Computed values

| Compound | Space group | Functional | Theoretical bandgap [eV] | expt. |
|---|---|---|---|---|
| Sn₂P₂S₆ (tin thiohypodiphosphate) | R3̄ | vdW-DF-cx | 1.43 | - |
| orthorhombic barium carbonate | Pnma | HSE06 | 6.27 | - |
| Na₃Ca₃AlSb₄ | P6₃mc | HSE06 | 1.00 | - |
| Ce2ZrO6 | P-3m1 | r²SCAN | 2.07 | - |
| CaScH5 | C2/c | HSE06 | 2.13 | - |
| wurtzite silicon carbide | - | evGW0 | 3.58 | band gap = 3.2 eV (2H) |
| Pb2CdO2Br2 | C2/m | HSE06 | 3.09 | - |
| Mg8Hg4Zn4TeS15 | Cm | r²SCANh | 2.29 | - |
| PbGaO(BO₃) | Pnma | HSE06 | 4.36 | - |
| 1T-tin diselenide | P3̄m1 | DD-RSH-CAM with spin-orbit coupling | 1.36 | band gap = 1.05 eV (approximate value) |
| β-zinc diphosphide | P2₁/c | DD-r²SCANH with spin-orbit coupling | 1.50 | band gap = 1.6 eV (a direct gap, at an unstated temperature, from exciton absorption spectra) |
| Sr₃Co₂O₆ | R3̄c | HSE06 | 2.68 | - |
| Au₅GeO₄ | P2₁/c | evGW0 | 0.87 | - |
| Li₄PdCrO₆ | C2 | r²SCAN+rVV10 | 0.42 | - |
| NiGeO₃ | R3̄ | HSE06 | 4.76 | - |
| In₃₁WTe₁₆S₃₂ | Cm | HSE06 | 1.28 | - |
| RbAg₂SbS₄ | P3₂21 | HSE06 | 1.73 | - |
| BaPb(BO₃)₂ | R3̄ | HSE06 | 3.69 | - |
| SrRu₂Ga₂C | P4/mmm | r²SCAN | 0.00 | - |
| Mg(OH)F (magnesium hydroxyfluoride) | Pnma | HSE06 | 6.93 | - |
| K₂BaTa₂O₇ | I4/mmm | r²SCAN+rVV10 | 2.58 | - |
| Cu₂HgGeSe₃S | Cm | HSE06 | 0.62 | - |
| Ba₂CdAs₂ | Cmc2₁ | r²SCAN | 0.78 | - |
| chalcopyrite silver indium sulfide | - | HSE06 | 1.48 | band gap = 1.9 eV (chalcopyrite, 298 K, low-temperature form) |